Task: estimate the LDA result for Hf2FeIn in P4/mmm.
Answer: E_f -0.29 eV atom⁻¹

Task: estimate the MACE-MPA-0 (machine-learned potential) result for Ru5Ir in P4/mmm.
Answer: E_f 0.07 eV atom⁻¹

Task: estimate the RPA@r²SCAN result for PtTi in P2_13 (remark: doubtful: it includes the strain energy of another functional's geometry).
Answer: E_f -0.81 eV atom⁻¹

Q: What does PBEsol give for FeRh4Si2 in R-3m?
A: The E_f is -0.61 eV atom⁻¹.

Q: What does HSE06 give for B3 TiN (remark: doubtful: it includes the strain energy of another functional's geometry)?
A: The E_f is -1.57 eV atom⁻¹.
Experimentally, TiN (rock-salt, Fm-3m) has a formation enthalpy of -332.2 kJ/mol (298 K).

Task: estimate the r2SCAN result for Ni7Ga3 in C2/m (remark: doubtful: it includes the strain energy of another functional's geometry).
Answer: E_f -0.31 eV atom⁻¹

Task: estimate the SOGGA result for La2LuNi9 in R-3m (remark: doubtful: it includes the strain energy of another functional's geometry).
Answer: E_f -0.33 eV atom⁻¹

Task: estimate the PBEsol result for MgIr2S6 in Cmmm.
Answer: E_f -0.33 eV atom⁻¹

Q: What does MACE-MPA-0 (machine-learned potential) give for HgPbSe2 in P-4m2?
A: The E_f is -0.28 eV atom⁻¹.

Task: estimate the PBEsol result for Mg3Y3PtAgAl in P-6.
Answer: E_f -0.53 eV atom⁻¹

Task: estimate the LDA result for Cs2TaSBr5 in I4mm (remark: doubtful: it includes the strain energy of another functional's geometry).
Answer: E_f -1.60 eV atom⁻¹

Task: estimate the PET-MAD-S 1.6 (machine-learned potential) result for MgPd5Zn2 in I4/mmm.
Answer: E_f -0.57 eV atom⁻¹

Q: What does r2SCAN give for a sheet of CdI2?
A: The E_f is -0.86 eV atom⁻¹.

Q: What does r2SCAN give for Mn4Pt2LiCu in C222?
A: The E_f is -0.46 eV atom⁻¹.

Q: What does OFR2 give for Ni5SnP in P4/mmm?
A: The E_f is -0.36 eV atom⁻¹.

Task: estimate the r2SCAN result for Pd2CuSn in P4/mmm.
Answer: E_f -0.36 eV atom⁻¹

Task: estimate the LDA result for Ta2Mo9 in C2/m (remark: doubtful: it includes the strain energy of another functional's geometry).
Answer: E_f -0.08 eV atom⁻¹

Task: estimate the PBEsol result for La2ErAg in I4/mmm.
Answer: E_f -0.15 eV atom⁻¹

Q: What does BEEF-vdW give for La3Y2LuO9 in P3m1 (remark: doubtful: it includes the strain energy of another functional's geometry)?
A: The E_f is -3.51 eV atom⁻¹.

Task: estimate the r²SCAN+D3(BJ) result for C6H7BrO3 in P1.
Answer: E_f -0.27 eV atom⁻¹

Task: estimate the PET-OMat-S+D3(BJ) (machine-learned potential) result for NaBe2Zn2P3 in R-3m (100% unlike-species pairs, R-3m ordering).
Answer: E_f -0.24 eV atom⁻¹

Task: estimate the rSCAN result for BeAg2SnTe3S in P1.
Answer: E_f -0.30 eV atom⁻¹

Task: estimate the rSCAN result for KGaSiS4 in C2 (remark: doubtful: it includes the strain energy of another functional's geometry).
Answer: E_f -0.98 eV atom⁻¹

Task: estimate the r2SCAN result for Ca2Al3Ga5 in Pm.
Answer: E_f -0.38 eV atom⁻¹

Task: estimate the PBEsol result for CsRbCd2SbAs in P1.
Answer: E_f -0.39 eV atom⁻¹

Q: What does r2SCAN give for Hf3Ni3Ge2Si in P-62m?
A: The E_f is -0.77 eV atom⁻¹.

Q: What does MS0 give for InS in Pm-3m?
A: The E_f is -0.06 eV atom⁻¹.
In the lab, InS (Pnnm) shows a formation enthalpy of -138.1 kJ/mol (298.15 K).

Q: What does MACE-MPA-0 (machine-learned potential) give for cubic perovskite CdTiO3 in Pm-3m?
A: The E_f is -2.23 eV atom⁻¹.
In the lab, CdTiO3 (R-3) shows a formation enthalpy of -1231 kJ/mol (298 K, Barin's thermochemical tables).

Task: estimate the r²SCAN+D3(BJ) result for C12H4F4At2O2 in P-1.
Answer: E_f -0.40 eV atom⁻¹

Q: What does HSE06 give for In2Ga2S5Se in C2 (remark: doubtful: the cell isn't fully relaxed)?
A: The E_f is -0.56 eV atom⁻¹.

Task: estimate the MACE-MPA-0 (machine-learned potential) result for AgNa2AsS4 in Pmn2_1.
Answer: E_f -0.52 eV atom⁻¹

Q: What does r²SCAN+rVV10 give for Nb2SSeTe2 in P3m1 (10% unlike-species pairs, P3m1 ordering)?
A: The E_f is -0.82 eV atom⁻¹.